First-principles data

PBE predicts that the (010) surface of MgZn3O4 [Amm2] (7.9 Å film) (remark: doubtful: the gap is so narrow that the bands may be crossed or inverted) has a calculated Eg (direct) of 0.089 eV. Experimentally, Mg0.25Zn0.75O (alloy, wurtzite, P63mc) has a band gap of 3.8 eV (film, 300 K, optical absorption). HSE06@PBE gives the (0001) surface plane of hexagonal Na₃P (8.8 Å thin film) (remark: doubtful: the k-mesh, or the interpolation on it, may be too coarse) a calculated Eg (direct) of 1.106 eV. PBEsol gives a (100) slab of SiO₂ (~10 Å thick) a calculated Eg (direct) of 4.566 eV. PBE0@PBE predicts that orthorhombic LiInSe₂ has a calculated Eg (direct) of 3.118 eV. In experiments on it, the band gap is 2.86 eV (orthorhombic, direct). PBE predicts that the (010) surface plane of ordered GaP₀.₈As₀.₂ [Cm, #8] (7.9 Å thin film) has a calculated Eg (direct) of 1.495 eV. In the lab, GaP0.8As0.2 (alloy, F-43m) shows a smallest direct gap of 2.44 eV (polycrystal, 1e+17 carriers per cm³, 300 K, electroreflectance). PBEsol gives the (010) surface plane of CaCd₂C₃N₆ [C2/m, #12] (16.0 Å thin film) a calculated Eg (direct) of 2.633 eV. GLLB-SC predicts that the potassium sodium telluride KNaTe [Pnma, #62] has a calculated Eg (direct) of 4.503 eV. PBE predicts that zinc-blende GaN [F-43m] has a calculated Eg (direct) of 1.875 eV. Experimentally, it has a band gap of 3.3 eV (zincblende, direct). PW91 gives the (10-10) surface of wurtzite ZnO [P63mc] (14.0 Å film) a calculated Eg (direct) of 0.859 eV. Experimentally, bulk ZnO (wurtzite, P63mc) has a band gap of 3.37 eV (bulk). HSE06@PBE predicts that the (001) surface plane of ordered Ge₀.₄Si₀.₆ [C2/m, #12] (5.4 Å layer with hydrogen surface passivation) has a calculated Eg (direct) of 2.963 eV. HSEsol predicts that a free-standing 2D crystal of Sb₂Se₃ [Pnma, #62] (1L) has a calculated Eg (direct) of 1.339 eV. In experiments on bulk Sb2Se3 (orthorhombic, Pnma), the smallest direct gap is 1.17 eV (298 K). HSEsol predicts that SnGe₂Se₂Te [P3m1, #156] has a calculated Eg (direct) of 0.644 eV. HSE06@PBE predicts that the (001) surface plane of Si-I (9.5 Å layer with hydrogen surface passivation) has a calculated Eg (direct) of 1.959 eV. When bulk Si (Fd-3m) is measured, the smallest direct gap is 3.4 eV (300 K). HSE06@PBE predicts that the (010) surface of GeSi2N4 [P21/m] (5.9 Å film) has a calculated Eg (direct) of 2.963 eV. PBE+D3(BJ) predicts that BiSbSeTe2 [R3m] (remark: doubtful: the gap is so narrow that the bands may be crossed or inverted) has a calculated Eg (direct) of 0.127 eV. HSE06 predicts that the (101̄0) surface plane of aluminum sulfide Al₂S₃ [R3̄c, #167] (3.5 Å thin film) has a calculated Eg (direct) of 4.081 eV. Experiment gives bulk Al2S3 (α, P61) a band gap of 4.1 eV (300 K).